DFT results

PET-OMat-S (machine-learned potential) run on trigonal ordered SnZnSe₁.₇₅Te₀.₂₅ (P3m1, trigonal) finished: cell volume per atom = 31.0 Å³ per atom
PBEsol run on orthorhombic BaCuSO (Pmmm, orthorhombic) finished: cell volume per atom = 19.7 Å³ per atom
PET-OMat-S (machine-learned potential) run on Fe13Ni (Amm2), +0.75% biaxial strain in the (100) plane finished: cell volume per atom = 10.5 Å³ per atom
r2SCAN+rVV10 run on Pt2CuAl4 (I4/mmm) finished: cell volume per atom = 14.8 Å³ per atom
PBEsol run on tetragonal Hg₂Pb₃S₄Se (I4̄m2, tetragonal) finished: cell volume per atom = 31.4 Å³ per atom
r2SCAN run on rhombohedral V₃Cr₃Ge₂ (R32, rhombohedral) finished: cell volume per atom = 12.4 Å³ per atom
PBEsol run on Heusler NbCo2Al (Fm-3m) finished: cell volume per atom = 12.8 Å³ per atom
TM run on cubic Ti₂Co₆B (Fm3̄m, cubic) finished: cell volume per atom = 10.7 Å³ per atom
HSE06 run on monoclinic Mg₆Te₅Se (C2/m, monoclinic), under uniaxial strain of -1.2% in the [010] direction finished: cell volume per atom = 24.9 Å³ per atom
rVV10 run on rhombohedral COSe (R3m, rhombohedral), at 2 gigapascals finished: cell volume per atom = 19.2 Å³ per atom
PBEsol run on keatite (SiO₂), under uniaxial strain of -1.5% in the [110] direction finished: cell volume per atom = 14.4 Å³ per atom [experiment: unstrained SiO2 (P43212): volume 13.22 Å³/atom (293 K, diffraction)]
PBEsol run on monoclinic CsIBr (C2/m, monoclinic), C2/m site ordering, fraction of unlike pairs = 50% finished: cell volume per atom = 49.1 Å³ per atom
PBEsol run on rhombohedral OsTlBr₆ (R3̄m, rhombohedral), under uniaxial strain of -0.75% in the [112̄0] direction finished: cell volume per atom = 29.7 Å³ per atom
MACE-MPA-0 (machine-learned potential) run on tetragonal Li₂CaZrAs₄ (P4mm, tetragonal), (110) in-plane biaxial strain of -0.75% finished: cell volume per atom = 19.0 Å³ per atom
HSE06 run on hexagonal V₄C₂SnPb (P6̄m2, hexagonal) finished: cell volume per atom = 13.7 Å³ per atom
vdW-DF2 run on tetragonal ZnScBi (P4/nmm, tetragonal) finished: cell volume per atom = 26.9 Å³ per atom